Simulation summary

[DFT-LDA] 2H-molybdenum ditelluride in P63/mmc, freestanding sheet, 2 layers: ionization potential = 5.01 eV [measured: MoTe2 (P63/mmc): ionisation energy = 4.9 eV ((0001) face, photoemission)]
[GGA-PBEsol] rhombohedral magnesium germanium nitride in R-3m, (11-20) surface plane, 7.4 Å film: ionization potential = 4.32 eV
[GGA-PBEsol] monoclinic Ga3AlAs3Sb in Cm, (010) surface plane, 8.2 Å film: ionization potential = 4.96 eV
[HSE06@PBE] monoclinic Mo2S3Se in Pm, freestanding sheet, 1 layer: ionization potential = 5.88 eV
[GGA-PBE] In2PSb, slab cut parallel to the (11-20) plane, about 9 Å thick ({110} on the underlying cubic axes): ionization potential = 4.87 eV
[PBE+D3(BJ)] SiO2, (110) film, about 12 Å thick, with S for the outermost O: ionization potential = 7.11 eV
[GGA-PBE] rhombohedral InAlS3 in R3c, (11-20) surface plane, 12.7 Å film: ionization potential = 6.38 eV
[HSE06@PBE] wurtzite ZnO in P63mc, (10-10) surface, 14.2 Å film: ionization potential = 7.36 eV [measured: ionisation energy = 7.82 eV ((10-10) face)]
[AM05] monoclinic Ge2Si3 in C2/m, (001) surface plane, 10.6 Å film, hydrogen-capped: ionization potential = 4.73 eV
[GGA-PBE] trigonal SrCd2Sb2 in P-3m1, (11-20) surface plane, 7.2 Å film: ionization potential = 4.02 eV
[revPBE] Zr2Rh2BiSb in R3m, (11-20) surface, 9.0 Å film: ionization potential = 3.86 eV
[HSE06+D3(BJ)] Al2GaP2As in P3m1, (11-20) surface, 3.9 Å film: ionization potential = 6.22 eV
[DFT-LDA] GaSe, sheet: ionization potential = 5.78 eV
[DFT-LDA] tetragonal silver indium telluride in I-42d, (110) surface plane, 4.5 Å film: ionization potential = 5.59 eV
[rSCAN] antifluorite Li2S in Fm-3m, (110) surface, 8.1 Å film: ionization potential = 5.68 eV
[GGA-PBE] orthorhombic SnSi5 in Imm2, (010) surface plane, 5.9 Å film, hydrogen-capped: ionization potential = 4.36 eV
[rev-vdW-DF2] rhombohedral SnBiSbTe4 in R3m, freestanding sheet, 2 layers (remark: doubtful): ionization potential = 5.04 eV
[DFT-LDA] hexagonal gallium(II) sulfide in P-6m2, freestanding sheet, 1 layer: ionization potential = 6.44 eV [measured: GaS (P63/mmc): ionisation energy = 6.5 eV (ultraviolet photoemission in ultrahigh vacuum)]
[HSEsol] hexagonal bismuth tellurochloride in P63mc, freestanding sheet, 2 layers (remark: doubtful): ionization potential = 7.45 eV
[GGA-PBE] wurtzite copper hydride, (10-10) surface plane, 4.9 Å film: ionization potential = 4.24 eV
[DFT-LDA] rhombohedral ZrSiC2 in R3m, (11-20) surface plane, 9.9 Å film: ionization potential = 3.91 eV
[PBE+D3(BJ)] 3R-tungsten disulfide in R3m, freestanding sheet, 2 layers (remark: doubtful): ionization potential = 5.28 eV [measured: WS2 (R3m): ionisation energy = 5.74 eV (film, 1 layer)]
[HSE06@PBE] monoclinic LiSbSe2 in P21/m, (010) surface plane, 14.4 Å film: ionization potential = 5.13 eV
[HSE] InGaAl3As5 in R3m, (11-20) surface, 8.2 Å film: ionization potential = 5.61 eV
[HSE] trigonal HgZnSSe in P3m1, (11-20) surface plane, 6.0 Å film: ionization potential = 6.31 eV
[r²SCAN] rock-salt AgCl in Fm-3m, (001) surface, 5.6 Å film: ionization potential = 6.04 eV [measured: AgCl (Fm-3m): ionisation energy = 7.55 eV (UPS)]
[GGA-PBEsol] cubic NaAgO in F-43m, (110) surface plane, 3.9 Å film: ionization potential = 4.80 eV
[DFT-LDA] Cr2I3Br3, freestanding sheet (remark: doubtful): ionization potential = 6.25 eV
[rev-vdW-DF2] monoclinic MgZnI4 in P2/m, freestanding sheet, 1 layer: ionization potential = 6.40 eV
[rev-vdW-DF2] rhombohedral GeBi2Te4 in R-3m, freestanding sheet, 2 layers: ionization potential = 5.03 eV
[DFT-LDA] cubic potassium hexabromoplatinate(IV), (111) surface plane, 5.8 Å film: ionization potential = 6.35 eV
[DFT-LDA] orthorhombic CdHgS2 in Pmn21, (100) surface plane, 6.2 Å film: ionization potential = 6.07 eV